First-principles data

Task: estimate the PET-OMat-S+D3(BJ) (machine-learned potential) result for In2Ga2AsSb3 (Cm).
Answer: polycrystalline shear modulus in the Voigt-Reuss-Hill approximation 24.03 GPa, modulus of elasticity (Hill average) 61.85 GPa, Poisson's ratio (Voigt–Reuss–Hill average) 0.287, Vickers hardness predicted by an empirical model 3.629 GPa, longitudinal sound speed in the polycrystalline material 3.801 km/s and polycrystalline transverse sound velocity 2.078 km/s

Q: What does DFT-r2SCAN give for Sr2NiGaO5 (Ima2)?
A: The largest on-site spin moment is 1.250 Bohr magnetons.

Task: estimate the DFT-PBEsol result for CoTiLu2O6 (Fm-3m).
Answer: formation energy per atom -2.56 eV atom⁻¹

Task: estimate the DFT (LDA) result for Al2YSc3O9 (P3m1) (remark: doubtful: it includes the strain energy of another functional's geometry).
Answer: formation energy per atom -3.47 eV atom⁻¹

Q: What does DFT-PBEsol give for InGaAl2O6 (R3) (-1.2% biaxial strain in the (10-10) plane)?
A: The c-axis lattice parameter is 13.40 Å, the mass per unit volume is 5.752 g/cm^3, the mean NN distance is 1.901 Å, the shortest center-to-vertex distance in the Ga coordination polyhedron is 1.914 Å, the longest Ga bond length in the first coordination shell is 2.136 Å and the lattice strain Δd/d_0 of the (10-10) planes is 0.917 %.

Q: What does PET-MAD-S 1.6 (machine-learned potential) give for a two-dimensional crystal of ordered Hg0.5Zn0.5Br2?
A: The average in-plane Young's modulus of the sheet is 10.97 N/m.

Task: estimate the GFN1-xTB (tight binding) result for TaW6 (Fmmm).
Answer: cell volume per atom 17.0 Å^3/atom

Q: What does DFT-PBE give for InCu2ScO4 (P-3m1) (-1% biaxial strain in the (0001) plane)?
A: The computed VBM–CBM gap is 0.47 eV.

Q: What does DFT-PBEsol give for WMoN2 (Imm2) (+0.5% uniaxial strain along [010])?
A: The cell parameter a is 2.828 Å, the lattice constant b is 11.44 Å, the c-axis lattice parameter is 4.900 Å, the mass per unit volume is 12.90 g/cm^3, the mean NN distance is 2.166 Å and the shortest center-to-vertex distance in the N coordination polyhedron is 2.162 Å.

Q: What does DFT-PBEsol give for Cr2WSi6 (C222)?
A: The longest W bond length in the first coordination shell is 2.579 Å.

Q: What does DFT-PBEsol give for PbCuCoFe (F-43m)?
A: The cell volume per atom is 14.0 Å^3/atom.

Task: estimate the MACE-MPA-0 (machine-learned potential) result for TiZrPb2O6 (P4mm).
Answer: formation energy per atom -2.51 eV atom⁻¹

Q: What does GW (G0W0@PBE) give for orthorhombic SiS2 (+2.4% biaxial strain in the (001) plane)?
A: The computed min. direct gap is 5.009 eV.

Task: estimate the DFT-HSE06 result for NiNa2F6 (Fm-3m).
Answer: computed min. direct gap 3.960 eV

Q: What does DFT-PBE give for PdPtSi2 (Pmn21)?
A: The formation energy per atom is -0.61 eV atom⁻¹.

Q: What does rigid-ion Morse (force field) give for AlScO3 (R32) (R3 order with 43% unlike pairs)?
A: The cell volume per atom is 10.1 Å^3/atom.
Experimentally, AlScO3 (Pnma) has a volume of 9.30 Å³/atom (283 K, diffraction).

Task: estimate the DFT-HSE06 result for ScLiO2 (P63/mmc).
Answer: computed VBM–CBM gap 5.45 eV

Task: estimate the MACE-MPA-0 (machine-learned potential) result for Re2GaCsO6 (P4/mmm) (remark: without LO-TO splitting).
Answer: top zone-centre optical mode 659 cm^-1

Q: What does SevenNet-0 (machine-learned potential) give for Zr7P4O8 (P-1) (+1% uniaxial strain along [010])?
A: The cell volume per atom is 16.5 Å^3/atom.

Q: What does MACE-MPA-0+D3(BJ) (machine-learned potential) give for CdCl2-type NiCl2 (R-3m) (-1.5% biaxial strain in the (0001) plane)?
A: The elastic strain energy is 4.138 meV per atom and the avg. in-plane stress (+ = tension) is -2.205 GPa.

Q: What does DFT-PBEsol give for Nb2MnO6 (P42/mnm) (+1.6% uniaxial strain along [110])?
A: The cell parameter a is 4.778 Å, the c-axis lattice parameter is 9.153 Å, the mass per unit volume is 5.352 g/cm^3, the mean NN distance is 2.002 Å, the shortest center-to-vertex distance in the O coordination polyhedron is 1.984 Å and the longest O bond length in the first coordination shell is 2.143 Å.
As measured, unstrained Nb2MnO6 (manganocolumbite, Pbcn) has a density of 5.28 g/cm³.

Task: estimate the RPBE result for AlCuNiRu (P4mm).
Answer: D(E) averaged from about 0.2 eV below to about 0.2 eV above E_F 1.071 states/eV per atom and mean carrier speed at the Fermi energy 2.469 10⁵ m/s

Q: What does DFT-PBEsol give for Ni9Fe2Mn (P4/mmm) (+1.5% biaxial strain in the (001) plane)?
A: The D(E) averaged from about 0.4 eV below to about 0.4 eV above E_F is 0.851 states/eV per atom, the electron spin polarization in an energy window around E_F is -35.35 %, the largest on-site spin moment is 3.256 Bohr magnetons, the elastic strain energy is 3.850 meV per atom and the avg. in-plane stress (+ = tension) is 3.761 GPa.

Q: What does revPBE+D3(BJ) give for BeHg4SeTe4 (R3m)?
A: The computed VBM–CBM gap is 0.00 eV.